Computed values

formula; symmetry; system; method; result; measured
orthorhombic MgN4ReSc; Imma, no. 74; start: r²SCAN; G0W0@r2SCAN; "minimum over k of E_c(k) − E_v(k) in r2SCAN-based G0W0 2.92 eV; G₀W₀/r²SCAN gap difference E_g(direct) − E_g(fundamental) 0.09 eV"; -
orthorhombic B2W; Pmmn, no. 59; -; DFT-r2SCAN; average volume per atom 9.5 Å³ per atom; B2W (P6/mmm): volume = 8.03 Å³/atom (diffraction)
cubic Ag3BrTe; P213, no. 198; -; r2SCAN+rVV10; heat of formation -0.15 eV/atom; -
Sn2O3; R-3; -; r2SCAN+rVV10; heat of formation -1.67 eV/atom; -
Tl9GaTi3O12; Pm; -; DFT-r2SCAN; "shear modulus 13 GPa; Young's modulus 32 GPa"; -
(0001) trigonal BaO2Rb2 surface; P-3m1, no. 164; -; r2SCAN+rVV10; specific surface energy 0.10 J/m^2; -
monoclinic AlCdMgN5Si2; P21, no. 4; -; DFT-HSE06; theoretical VBM–CBM gap 3.93 eV; -
orthorhombic Au11Cu2K3; Immm, no. 71; -; DFT-r2SCAN; bulk modulus K 79 GPa; -
monoclinic Al7Mo8O24Ti; Pm, no. 6; -; r2SCAN+U; "shear modulus 59 GPa; Young's modulus 152 GPa"; -
monoclinic Be2CdMg2Te5; P21, no. 4; Te-site P; the study of a defect (r2SCAN+rVV10, against HSE06's band edges, with one trapped carrier's self-interaction removed); ΔE_f of the defect at midgap under optimal growth conditions for its formation 0.37 eV; -
monoclinic Mg13S12Te; C2/m, no. 12; -; DFT-r2SCAN; net magnetic moment μ 0.00 Bohr magnetons per atom; -
(100) alpha-LiFeO2-type InLiO2 surface; -; -; DFT-r2SCAN; specific surface energy 0.90 J/m^2; -